DFT results

* AgInB2C2 [P-3m1], at 3 gigapascals: DFT (PBEsol) volume per atom 10.7 Å³/atom
* BaSb2O6 (barium antimonate) [P-31m], (11-20) plane strained biaxially by -3.6%: DFT (PBEsol) static k value 9.4
* Na4PtPdC4 [P-3m1]: DFT (PBEsol) volume per atom 18.0 Å³/atom
* Sb2AsPO10 [C2], -2.25% uniaxial strain along [001]: HSE06@PBE theoretical VBM–CBM gap 4.03 eV
* Al2O3 (aluminum oxide) [R-3]: CHGNet 0.3.0 (machine-learned potential) bulk modulus 164 GPa; vs observed: Al2O3 (trigonal, R-3c): bulk modulus 253 GPa
* In5P4As [Cm]: SCAN (remark: doubtful: it includes the strain energy of another functional's geometry) formation energy -0.35 eV/atom
* Sr3ReH7 [P63/mmc], under uniaxial strain of -3% in the [0001] direction: DFT (PBEsol) theoretical VBM–CBM gap 0.86 eV
* Co2Ni2SiGe [Pm]: vdW-DF-cx magnetization M 0.10 μB/atom
* LiNb2O5 [Cmmm], under uniaxial strain of +2.25% in the [010] direction: MACE-MPA-0 (machine-learned potential) (remark: doubtful: it relaxed to a cell whose proportions differ from the given one's by over 8%) elastic strain energy 1.301 meV per atom, σ_uniaxial (tensile > 0) 1.455 GPa
* InAl2N3 [P63mc]: DFT (PBE) effective mass of electrons 0.22 m0
* ScGaO3 [Pnma], +1.5% uniaxial strain along [001]: PET-MAD-S 1.6 (machine-learned potential) elastic strain energy 1.727 meV per atom, σ_uniaxial (tensile > 0) 3.718 GPa
* InGa4P5 [I-4], lattice fixed to that of InGa4As5: DFT (PBEsol) harmonic mean of the directional hole effective masses 0.114 m0
* HfZrN2 [P-6m2], (0001) plane strained biaxially by -1%: DFT (PBEsol) volume per atom 11.4 Å³/atom
* Sn3Si5 [Pmm2]: PET-OMat-S (machine-learned potential) Debye temperature from elastic constants 328.3 K
* SnReS4 [P3m1], at 1.5 gigapascals: rev-vdW-DF2 volumetric change -3.682 %
* Ca3Hg2 [P4/mbm], +1.5% biaxial strain in (110), no Poisson relaxation: CHGNet 0.3.0 (machine-learned potential) elastic strain energy 2.557 meV per atom, mean biaxial stress (tension positive) 0.797 GPa
* Mn2AlB2 MAB phase [Cmmm], +1% uniaxial strain along [100]: DFT (PBE) density of states within about 0.2 eV of the Fermi energy 0.512 states/eV per atom, degree of spin polarisation around EF 28.92 %, maximum atom-resolved spin moment 0.404 μB, elastic strain energy 0.938 meV per atom, σ_uniaxial (tensile > 0) 3.530 GPa; vs observed: unstrained Mn2AlB2 (Cmmm): ordered moment 0.71 μB (for Mn, at 1.6 K, by neutron diffraction)
* BiPb2TaO6 [Pmm2]: DFT (r2SCAN) effective mass of electrons 0.57 m0
* NbP (niobium phosphide) [P-6m2], (0001) plane strained biaxially by +1.5%: DFT (PBE) volume per atom 16.5 Å³/atom
* kagome LuMn6Sn6 [P6/mmm], spins ferromagnetic: DFT (LDA) (remark: doubtful: it includes the strain energy of another functional's geometry) formation energy -0.05 eV/atom
* GeRuSi [F-43m]: DFT (PBE) theoretical VBM–CBM gap 0.00 eV
* Mn (manganese metal) [Im-3m]: rSCAN density of states within about 0.2 eV of the Fermi energy 1.857 states/eV per atom, Fermi-surface average of vF 2.516 10⁵ m/s, degree of spin polarisation around EF 77.76 %, maximum atom-resolved spin moment 1.287 μB; vs observed: Mn (α, I-43m): ordered moment 1.83 μB (for Mn, site II, noncollinear antiferromagnetic state, Freeman-Watson form factor, neutron diffraction)
* CaIn [Pm-3m], under uniaxial strain of +2% in the [111] direction: DFT (PBE) density of states within about 0.2 eV of the Fermi energy 0.505 states/eV per atom, Fermi-surface average of vF 8.711 10⁵ m/s, elastic strain energy 2.392 meV per atom, σ_uniaxial (tensile > 0) 1.366 GPa
* GeSi2N4 [Pm], (100) plane strained biaxially by -1%: DFT (PBEsol) effective mass of electrons 0.41 m0